Within G0W0+BSE, Ca2Sb2O7 (C2/m) is found to have a binding energy of the first direct exciton of 1.209 eV, an excitation energy of the lowest-lying bright excitonic state of 4.745 eV and an index of refraction n at a wavelength of 589 nm accounting for electron-hole attraction of 1.764.
Within rSCAN, Fe2Se3 (R-3c) (remark: doubtful: it includes the strain energy of another functional's geometry) is found to have an E_form of -0.15 eV/atom.
Cd3Mg2S3Se2 (R3m) was studied in DFT-r2SCAN (remark: doubtful), where its average κL at room temperature equals 8.752 W/mK, its lattice thermal conductivity parallel to c (300 K) equals 6.475 W/mK and its mean phonon thermal conductivity κph at room temperature, excluding phonon-isotope scattering equals 9.031 W/mK.
CuAl2-type Ta2Ni (I4/mcm) was studied in DFT-PBEsol, where its D(E) averaged from about 0.4 eV below to about 0.4 eV above EF equals 0.910 states/eV per atom.
Hf2TiN2 (R-3m) (+2.25% shear strain between [0001] and [1-100]) was studied in BEEF-vdW (remark: doubtful: the average over energy may be far from the value at the Fermi level itself, and can even change the other way), where its D(E) averaged from about 0.2 eV below to about 0.2 eV above EF equals 0.490 states/eV per atom.
CoNiCu (Imm2) was studied in GAM (remark: doubtful: it includes the strain energy of another functional's geometry), where its E_form equals 0.12 eV/atom.
Hf3S3Se2Te (P3m1) was studied in r2SCAN+rVV10, where its volumetric mass density equals 6.880 g/cm³, its mean nearest-neighbour distance equals 2.621 angstrom, its lattice parameter a equals 3.718 angstrom, its lattice parameter c equals 18.49 angstrom and its Hf-site bond length averaged over the 6 nearest neighbours equals 2.641 angstrom.
Within DFT-PBEsol, InBiSe2 (R3m) (remark: without LO-TO splitting) is found to have a top zone-centre optical mode of 141 cm⁻¹.
In3Ga2AlP6 (C222) (on the lattice of In3Ga2AlAs6) was studied in DFT-HSE06, where its theoretical band gap Eg equals 1.29 eV.
Within DFT-HSE06, BaSe2 (C2/c) is found to have an atomic volume of 33.6 Å^3/atom. As measured, it has a volume of 33.10 Å³/atom (diffraction).
AgTlSe2O8 (C2/m) was studied in DFT-PBEsol, where its E_form equals -0.60 eV/atom.
Within DFT-r2SCAN, K2NbF4 (I4/mmm) is found to have an E_form of -2.46 eV/atom.
hexagonal Co2Ge (P63/mmc) was studied in r2SCAN+rVV10 (remark: doubtful: a missing or small moment may come from starting with too little spin, or none), where its E_form equals 0.08 eV/atom.
TiHf2V (F-43m) was studied in MACE-MPA-0 (machine-learned potential), where its E_form equals 0.22 eV/atom.
Li2ZnThTe4 (P2/m) was studied in CAM-B3LYP, where its lowest ω_opt(Γ) (< 0 if imaginary) equals -111.3 cm⁻¹.
Within DFT (LDA), Ac2NOBr (P3m1) is found to have a theoretical band gap Eg of 1.45 eV.
Within PET-OMat-S+D3(BJ) (machine-learned potential), ZnSiN2 (R-3m) (at 6 GPa) is found to have an average κL at room temperature of 16.00 W/mK, a 300 K lattice thermal conductivity (LTC) transverse to the c axis of 19.17 W/mK, a lattice thermal conductivity parallel to c (300 K) of 9.662 W/mK and a mean phonon thermal conductivity κph at room temperature, excluding phonon-isotope scattering of 16.57 W/mK.
Within PET-MAD-S 1.6 (machine-learned potential), AgBiF4 (I41/amd) (+1.6% biaxial strain in the (001) plane) is found to have an atomic volume of 15.4 Å^3/atom.
NbAs (I41md) was studied in DFT-r2SCAN, where its lowest ω_opt(Γ) (< 0 if imaginary) equals 148.1 cm⁻¹.
Li2MgI4 (C2/m) was studied in DFT-r2SCAN, where its lowest ω_opt(Γ) (< 0 if imaginary) equals 33.64 cm⁻¹.
GaBiSe2 (C2/m) was studied in DFT-r2SCAN, where its atomic volume equals 26.2 Å^3/atom.
Hf3Mo2Pd (P4/mmm) was studied in DFT-r2SCAN, where its ρλ along the c-axis equals 14.58 10⁻¹⁶ Ω m².
InGaBAlP4 (Pm) was studied in MACE-MPA-0 (machine-learned potential), where its atomic volume equals 19.8 Å^3/atom.
Within DFT-r2SCAN, Ti4Co3Cu (Pmmm) (remark: doubtful) is found to have a lowest ω_opt(Γ) (< 0 if imaginary) of 61.66 cm⁻¹.